Calculated properties

At the PBEsol level, the neutral v(P) defect in Lu1 Ni1 P1 in F-43m (24-atom supercell, elemental reference states) shows a formation energy of 4.67 eV.
At the PBEsol level, Ru1 Sn2 in I4/mcm shows a lattice constant a of 6.357 angstrom, a c of 5.712 angstrom, a D_calc of 9.742 g/cm^3, a mean nearest-neighbour distance of 2.776 angstrom and a separation of the closest pair of atoms of 2.776 angstrom. Measurements on Ru1 Sn2 (I4/mcm) find a = 6.389, c = 5.693 Å (diffraction).
At the LDA level, BaSr2Hf3O9 in P4/mmm shows a calculated largest energy gap near the Fermi level of 3.504 eV and a calculated E_gap (HOMO-LUMO) of 3.504 eV.
According to LDA, an ultrathin sheet of Nb1 S1 Te3 W1 has a formation energy from the elements of -0.40 eV per atom.
According to PBE, the P(Se) defect (6-fold site) in Ba1 H2 Se2 Ti1 in Pmm2 (1 of 8 replaced) (remark: doubtful) has a total spin moment m_s of the cell of 0.999 Bohr magnetons.
According to LDA (VWN), Hg7 K1 Rb1 in P3m1 has a N(E) within ~0.4 eV of E_F of 0.349 states/eV per atom.
At the PET-OMat-S (machine-learned potential) level, stishovite (SiO₂) shows a V/N of 8.1 Å³/atom. Experimentally, it has a volume of 7.75 Å³/atom (diffraction).
According to RPBE, a film with its surfaces parallel to the (100) planes of Mo1 Si6 W2 (~12 Å slab cut parallel to {112} of the tetragonal parent structure, with Al occupying the outermost Si sites) has a workfunction of 4.47 eV.
According to r2SCAN, Al1 Zr2 (101) in I4/mcm (16.9 Å thick) has a workfunction of 3.62 eV.
According to PBEsol, C54 TiGe₂ (100) (6.2 Å thick) has a N(E) within ~0.2 eV of E_F of 0.865 states/eV per atom.
At the MACE-MPA-0 (machine-learned potential) level, the neutral v(Co) defect (next to 12 Co) in Co3 Ir1 in P-6m2 (36-atom supercell, Co-rich conditions) shows a formation energy of 2.00 eV.
According to PBE, the (11-20) surface of Ga2PAs in P3m1 (5.9 Å film) has a CBM depth below vacuum of 4.53 eV.
According to PBE, Pt1 Te1 in R-3m has a N(E) within ~0.4 eV of E_F of 0.466 states/eV per atom.
According to PBEsol, TaMoN2 in P-3m1 has a formation energy from the elements of -0.89 eV per atom.
According to r2SCAN, a neutral P-on-In antisite in InAlPAs in R3m (28-atom cell) has a calculated largest energy gap near the Fermi level of 0.618 eV and a calculated E_gap (HOMO-LUMO) of 0.618 eV.
At the PBEsol level, CuInAl in Fmmm shows a lattice constant a of 5.076 angstrom, a lattice parameter b of 8.847 angstrom, a c of 9.023 angstrom, a D_calc of 6.732 g/cm^3, a mean nearest-neighbour distance of 2.636 angstrom and a separation of the closest pair of atoms of 2.538 angstrom.